Simulation summary

Calculations on antiperovskite La3InN with r²SCAN yield an atomic volume of 27.1 Å3/atom. In experiments on it, the volume is 26.96 Å³/atom (diffraction).

Calculations on WVSi2 (P-6m2) with SCAN yield an atomic volume of 13.9 Å3/atom.

With r2SCAN+rVV10, we obtain for rhombohedral MnMo3S8 (R-3m) an atomic volume of 18.4 Å3/atom.

With PET-OMat-S (machine-learned potential), we obtain for BaSrLa2Au8 (Immm) an atomic volume of 26.5 Å3/atom.

With GGA-PBEsol, we obtain for hexagonal HfAlSi (P-62m) an atomic volume of 16.2 Å3/atom.

Calculations on WCo2Ni (I4/mmm) with EAM (force field) (remark: doubtful: it relaxed to a cell whose proportions differ from the given one's by over 8%) yield an atomic volume of 12.1 Å3/atom.

Calculations on orthorhombic ordered In0.25Al0.75Sb (Pmm2) (-0.8% uniaxial deformation along [100]) with PET-MAD-S 1.6 (machine-learned potential) yield an atomic volume of 30.7 Å3/atom.

With GGA-PBEsol, we obtain for tetragonal Ti4IrAg (P4/mmm) (pressurized to 4 GPa) an atomic volume of 15.5 Å3/atom.

Calculations on hexagonal CuYIn (P6_3/mmc) with HSE yield an atomic volume of 21.9 Å3/atom.

With mBEEF, we obtain for tetragonal Sr4Ir4AlSnSi2 (I4mm) an atomic volume of 24.6 Å3/atom.

With optB88-vdW, we obtain for Cs2N3Br (P4/mbm) an atomic volume of 26.2 Å3/atom.

Calculations on hexagonal PbTe (P6_3/mmc) ((11-20) in-plane biaxial strain of -2.4%) with GFN1-xTB (tight binding) yield an atomic volume of 29.8 Å3/atom. In the lab, unstrained PbTe (Fm-3m) shows a volume of 29.18 Å³/atom (diffraction).

With HSE, we obtain for trigonal ordered ZnSe0.125Te0.875 (P3m1) ((10-10) in-plane biaxial strain of -2%) an atomic volume of 27.6 Å3/atom.

Calculations on hexagonal FrZnI3 (P6_3/mmc) with r²SCAN yield an atomic volume of 41.3 Å3/atom.

Calculations on tetragonal Sc3TiRh2 (P4mm) with optB88-vdW yield an atomic volume of 18.3 Å3/atom.

Calculations on inverse Heusler Ti2CoAl with SevenNet-l3i5 (machine-learned potential) yield an atomic volume of 14.5 Å3/atom.

With LDA, we obtain for trigonal GaAl2P3 (P3m1) (+2% uniaxial deformation along [0001]) an atomic volume of 20.3 Å3/atom.

Calculations on trigonal TiV5 (P-3m1) with BEEF-vdW yield an atomic volume of 14.0 Å3/atom.

Calculations on LaCuS2 (P3m1) with r2SCAN+SOC yield an atomic volume of 22.8 Å3/atom. Experiment gives LaCuS2 (P21/c) a volume of 20.70 Å³/atom (diffraction).

With rVV10, we obtain for rhombohedral ordered MoS0.5Se0.5Te (R3m) ((0001) in-plane biaxial strain of +1.2%) an atomic volume of 23.2 Å3/atom.

Calculations on orthorhombic Ta2RuAl (Immm) with WC yield an atomic volume of 15.8 Å3/atom.

With GGA-PBEsol, we obtain for orthorhombic ZrTaSi2 (Pmc2_1) an atomic volume of 16.0 Å3/atom.

Calculations on monoclinic CsAlTe2 (C2/c) with GGA-PBEsol yield an atomic volume of 39.5 Å3/atom.

With PET-OMAD-S+D3(BJ) (machine-learned potential), we obtain for tetragonal Li2HgSiSe4 (I-42m) an atomic volume of 22.4 Å3/atom.